Calculated properties

Crystal, Space group, System, Method, Remark, Result, measured
LiBiH₆, R3̄, -, PET-MAD-S 1.6 (machine-learned potential), without LO-TO splitting, highest Γ-point phonon frequency 1355 cm⁻¹, -
AsSbSTe₂, -, "2D slab, strained +1.5% along both in-plane axes", AM05, doubtful, valence band maximum below the vacuum level 5.79 eV, -
PtCoOSe, R3m, under uniaxial strain of +1.5% in the [11̄00] direction, optB88-vdW, doubtful, density of states within about 0.2 eV of the Fermi energy 0.437 states/eV per atom, -
ordered Hf₀.₂₅Ti₀.₇₅Si, Pmn2₁, ε_biax = -0.5% in the (001) plane, PW91, -, volume 15.5 Å3/atom, -
HfAs, Fm3̄m, -, DFT-PBE, -, theoretical bandgap energy 0.00 eV, -
ordered In₀.₇₅Ga₀.₂₅Te, I422, ε_biax = +1.5% in the (001) plane, PET-MAD-S 1.6 (machine-learned potential), -, energy relative to the unstrained structure 1.763 meV per atom; direction-averaged in-plane stress σ_ip (positive for tension) 0.580 GPa, -
cubic perovskite SnTiO₃, -, -, DFT-PBEsol, -, theoretical bandgap energy 1.00 eV, "SnTiO3 (R-3): band gap 1.82 eV (powder, diffuse reflectance)"
InCo₂Sb, P6̄m2, -, DFT-r2SCAN, -, density of states within about 0.2 eV of the Fermi energy 0.542 states/eV per atom; ⟨v_F⟩ 5.309 10⁵ m/s; spin polarization around the Fermi energy -14.17 %; maximum atom-resolved spin moment 1.282 μB, -
antifluorite Li₂Se, -, -, WC, -, theoretical bandgap energy 2.83 eV, -
NaAgTe, P4/nmm, -, DFT (LDA), -, hole effective mass (harmonic mean over directions) 0.145 m_0; Voigt–Reuss–Hill shear modulus 13.93 GPa; VRH Young's modulus 37.27 GPa; elastic stiffness c11 73.57 GPa; elastic stiffness c12 15.03 GPa, -
AuGa₂, Fm3̄m, -, DFT-PBEsol, -, lattice constant a 6.083 Å; density 9.930 g/cc; mean distance to the closest neighbouring atom 2.634 Å, a = 6.076 Å
TaWMo₂Se₈, Cm, -, GFN1-xTB (tight binding), -, density of states within about 0.4 eV of the Fermi energy 0.305 states/eV per atom, -
Ba₂SnTiO₆, Pmm2, -, DFT-r2SCAN, -, volume 13.6 Å3/atom, -
ordered CoCuIn₀.₅Ga₀.₅, P6̄m2, -, DFT-PBE, -, formation enthalpy 0.09 eV/atom, -
SrAg₄AsSb, R3m, under uniaxial strain of -2.4% in the [0001] direction, DFT-PBEsol, -, lattice constant a 4.620 Å; unit-cell edge length c 23.89 Å; density 8.074 g/cc; mean distance to the closest neighbouring atom 2.777 Å; shortest As–neighbor distance in the first coordination shell 2.640 Å; longest As bond length in the first coordination shell 2.719 Å, -
V₄Co₄N, Imm2, under uniaxial strain of -3% in the [010] direction, DFT-PBEsol, -, lattice constant a 5.779 Å; lattice constant b 6.116 Å; unit-cell edge length c 5.454 Å; density 7.814 g/cc; mean distance to the closest neighbouring atom 2.005 Å; shortest N–neighbor distance in the first coordination shell 1.823 Å, -